DFT results

We ran hybrid DFT (HSE06) on tetragonal Na₂ZrWN₄ in I4̄, #82 and found that its calculated direct band gap is 3.80 eV. When Ag2PdF6 in P-3m1 is calculated with DFT (r2SCAN), the ρ is 6.42 g cm⁻³ and the cohesive energy E_c is 3.08 eV per atom. We ran DFT (r2SCAN) on cubic SmCd₄In in F4̄3m, #216 and found that its enthalpy of formation is -0.14 eV per atom. We ran DFT (r2SCAN) on LaIrTe in F-43m and found that its net magnetic moment μ is 0.00 μ_B/atom. When orthorhombic OsInGa₂ in Pmn2₁, #31 is calculated with DFT (r2SCAN), the ρ is 9.48 g cm⁻³, the energy above the convex hull of competing phases is 16 meV atom⁻¹ and the cohesive energy E_c is 4.26 eV per atom. We ran G₀W₀@r2SCAN, before the exciton on monoclinic barium amide in C2/m, #12 and found that its calculated G0W0 band gap without excitonic effects is 4.67 eV. We ran optB86b-vdW on AgCNO in Cmcm and found that its net magnetic moment μ is 0.00 μ_B/atom. We ran DFT (r2SCAN) on tetragonal TlSnTe₂ in I4̄2m, #121 and found that its average volume per atom is 35.0 Å³ per atom. We ran DFT (r2SCAN) on tetragonal LaNi₄Sn₂ in I4/mcm, #140 and found that its average volume per atom is 16.7 Å³ per atom. When rhombohedral cobalt metastannate in R3̄, #148 (compare: mixture) is calculated with PBEsol against the same mixture, the PBEsol energy relative to the mixture of competing phases is 213 meV atom⁻¹. When tetragonal MgOs₂O₆ in P4₂/mnm, #136 is calculated with DFT (r2SCAN), the net magnetic moment μ is 0.00 μ_B/atom. We ran r2SCAN+rVV10 on triclinic PdTcCl₆ in P1̄, #2 and found that its net magnetic moment μ is 0.00 μ_B/atom. In the lab, HgS (P3221) shows a band gap of 2.0 eV (α (cinnabar, hexagonal)). We ran hybrid DFT (HSE06) on cinnabar (mercury sulfide) in P3₂21, #154 and found that its calculated direct band gap is 2.26 eV. Measurements on Mn2O3 (Ia-3) find a volume of 10.45 Å³/atom (diffraction). We ran r2SCAN+U on CaIrO3-type manganese(III) oxide and found that its average volume per atom is 9.5 Å³ per atom. We ran DFT (r2SCAN) on La2ZrTiSb2 in P-4m2 and found that its average volume per atom is 27.4 Å³ per atom. We ran DFT (PBE) on orthorhombic LaYB₈ in Cmmm, #65 and found that its enthalpy of formation is -0.58 eV per atom. When cubic Sr₂FeSbO₆ in Fm3̄m, #225 is calculated with r2SCAN+rVV10, the enthalpy of formation is -2.45 eV per atom. When Ba2Bi3 in Fmmm is calculated with DFT (PBE), the net magnetic moment μ is 0.00 μ_B/atom. When HfTiNi6 in P4/mmm is calculated with DFT (r2SCAN), the average volume per atom is 12.0 Å³ per atom. When orthorhombic WReB in Fmmm, #69 is calculated with DFT (r2SCAN), the bulk modulus is 374 GPa. We ran DFT (r2SCAN) on hexagonal Ca₃Be₃AsP₃ in P6₃mc, #186 and found that its bulk modulus is 68 GPa. When tetragonal La₄Y₇Mg₇Zn₂ in P4mm, #99 (spin-restricted) is calculated with DFT (r2SCAN), the average volume per atom is 28.4 Å³ per atom. When hexagonal NaSnN in P6₃mc, #186 is calculated with the RPA on formation and cohesion (on PBEsol's orbitals) (remark: from white Sn), the ACFDT-RPA formation energy is -0.18 eV per atom. We ran hybrid DFT (HSE06) on orthorhombic K₂SnBi₂ in Ibam, #72 and found that its calculated electronic band gap is 0.69 eV.